Simulation summary

## ordered Sc₀.₇₅Al₀.₂₅N (#215), [110] axis strained uniaxially by +0.75%
SevenNet-0+D3(BJ) (machine-learned potential) results
energy relative to the unstrained cell: 0.346 meV/atom
uniaxial stress, positive in tension: 1.108 GPa

## YTe (F-43m)
r²SCAN results
density of states within about 0.2 eV of the Fermi level: 0.610 states/eV per atom
mean Fermi velocity: 5.047 10⁵ m/s
energy relative to the P-6m2 structure: 396.2 meV/atom

## CdZnSSe (P3m1), at 2 GPa
Stillinger-Weber (force field) results
remark: without LO-TO splitting
highest zone-center phonon: 437 cm⁻¹

## hexagonal close-packed Rh
GFN1-xTB (tight binding) results
volume: 14.4 Å³ per atom
measured: Rh (Fm-3m): volume 13.75 Å³/atom (diffraction)

## Ba2ScTaO6 (Pmm2), +3% uniaxial strain along [100]
GGA-PBEsol results
remark: doubtful
volume: 14.0 Å³ per atom

## Co3Ir (Pmm2), +3% biaxial strain in the (001) plane
GGA-PBE results
longest distance from Co to its first shell of neighbours: 2.688 Å
strain normal to the (001) plane: -2.094 %

## silver chromium oxide Ag₆CrO₅ (#63)
r²SCAN results
largest spin moment on one atom: 2.080 μB

## Pt3GeSe4, sheet
GGA-PBE results
remark: doubtful
ionization energy: 5.48 eV

## BiTeCl (P63mc)
PBE+D3(BJ) results
remark: without LO-TO splitting
highest zone-center phonon: 194 cm⁻¹

## Ni₂O₆PtTe (#146)
GGA-PBE results
lowest optical phonon at the zone centre (negative if imaginary): 134.9 cm⁻¹

## rock-salt PbSe (Fm-3m)
GFN1-xTB (tight binding) results
volume: 26.0 Å³ per atom
measured: volume 28.45 Å³/atom (120 K, diffraction)

## tungsten silicide WSi (#65), same cell size and shape as TiSi
r²SCAN results
mean distance to the nearest neighbour: 2.638 Å
mean distance from the W site to its 12 nearest neighbours: 2.737 Å

## ordered GaP₀.₅Sb₀.₅ (#115), (001) in-plane biaxial strain of +1.5%
PET-MAD-S 1.6 (machine-learned potential) results
remark: without LO-TO splitting
highest zone-center phonon: 317 cm⁻¹

## NaBBr4 (Cmcm)
HSE06@PBE results
calculated smallest direct gap: 5.774 eV

## vanadium silicide V₃Si (#194)
r²SCAN results
density: 5.735 g/cm³
mean distance to the nearest neighbour: 2.599 Å
lattice constant a: 5.267 Å
lattice constant c: 4.360 Å
mean distance from the Si site to its 12 nearest neighbours: 2.653 Å
measured: V3Si (A15, Pm-3n): density 5.67 g/cm³ (fast-neutron irradiated, hydrostatic weighing)

## cadmium magnesium zinc telluride CdMg₂ZnTe₄ (#111), [100] axis strained uniaxially by +1%
CHGNet 0.3.0+D3(BJ) (machine-learned potential) results
energy relative to the unstrained cell: 0.058 meV/atom
uniaxial stress, positive in tension: 0.068 GPa

## Ni (#63)
rSCAN results
magnetic moment: 0.71 μB per atom
measured: Ni (Fm-3m): saturation moment per atom 0.606 μB (at absolute zero)

## TiTaCSi (R3m), at 1.5 GPa
GGA-PBE results
calculated band gap: 0.00 eV

## ordered PtGe₀.₁₂₅Si₀.₈₇₅ (#6), -2.25% biaxial (010) strain at constant perpendicular cell length
r²SCAN results
density of states within about 0.4 eV of the Fermi level: 0.218 states/eV per atom
energy relative to the unstrained cell: 21.80 meV/atom
mean in-plane stress, positive in tension: -10.41 GPa

## HfSeTe, sheet, +1.2% biaxial strain in its plane
HSE results
calculated smallest direct gap: 0.464 eV

## indium aluminum gallium sulfide In₆AlGaS₈ (#38), (010) in-plane biaxial strain of -2.4%
MACE-MPA-0 (machine-learned potential) results
volume: 26.4 Å³ per atom

## MgPb₂SSe₂ (#164)
r²SCAN results
volume: 25.5 Å³ per atom

## ordered MnS₀.₅Se₀.₅ (#166)
GGA-PBEsol results
lattice constant a: 3.658 Å
lattice constant c: 17.69 Å
density: 5.367 g/cm³
mean distance to the nearest neighbour: 2.537 Å
shortest distance from Mn to its first shell of neighbours: 2.496 Å
longest distance from Mn to its first shell of neighbours: 2.661 Å

## Mg₃O₈Si₂Zn (#166)
AM05 results
hole mass (harmonic mean over directions): 1.371 m_e